First-principles data

r²SCAN+rVV10 gives γ′-Ni₃Al ((001) biaxial strain, ε = -0.8%) a net moment of 0.22 μB per atom. In the lab, unstrained Ni3Al (Pm-3m) shows a saturation moment per atom of 0.0563 μB (magnetization measurement).
HSE06 hybrid DFT predicts that F1 Pr1 Se1 in No. 129 has a net moment of 0.67 μB per atom.
DFT (PBEsol) predicts that Co8 W1 in No. 139 has a net moment of 0.99 μB per atom.
DFT-LDA gives Mn8SeTe7 in P3m1 (remark: not the ground state) a net moment of 2.49 μB per atom.
DFT (PBEsol) gives Au5 Cr1 in No. 65 (same cell size and shape as WAu₅) a net moment of 0.68 μB per atom.
HSE06+D3(BJ) predicts that UNI in P4/nmm has a net moment of 0.67 μB per atom.
HSE06 hybrid DFT gives B1 Co2 La1 Sn2 in No. 123 (same cell size and shape as LaCo₂Ga₂B) a net moment of 0.36 μB per atom.
HSE06+D3(BJ) predicts that Br2 O2 Sm1 Y1 in No. 74 (+1% biaxial strain parallel to (001), zero out-of-plane strain) has a net moment of 0.83 μB per atom.
DFT-LDA predicts that C1 Cr1 N2 Nb2 in No. 71 ((010) biaxial strain, ε = +3%) has a net moment of 0.00 μB per atom.
r2SCAN meta-GGA gives Mn2FeGa in F-43m (remark: doubtful) a net moment of 1.80 μB per atom. Experimentally, Mn2FeGa (tetragonal Heusler (D0_22-type), I4/mmm) has a saturation moment per atom of 0.1775 μB (5 K, magnetometry).
WC predicts that Fe4 Ru1 V1 in No. 216 (same cell size and shape as TaRuFe₄) (remark: doubtful) has a net moment of 1.32 μB per atom.
r2SCAN meta-GGA gives N1 Ni3 in No. 187 a net moment of 0.18 μB per atom.